- orthorhombic SrCuO2, -0.5% (001) biaxial strain: DFT-PBE (remark: doubtful) mean in-plane stress, positive in tension -0.868 GPa
- Sb2TaOsO8 in I-4: DFT-PBE formation energy -1.43 eV per atom
- YGaO3 in R-3c, rhombohedral: WC theoretical band gap 3.62 eV
- ordered Mo0.25W0.75S2 in R3m, rhombohedral, -2.25% (0001) biaxial strain: GFN1-xTB (tight binding) theoretical band gap 1.72 eV [experiment: Mo0.25W0.75S2 (R3m): band gap 2.27 eV (nanostructure, 1 layer, 295 K, scanning tunnelling spectroscopy)]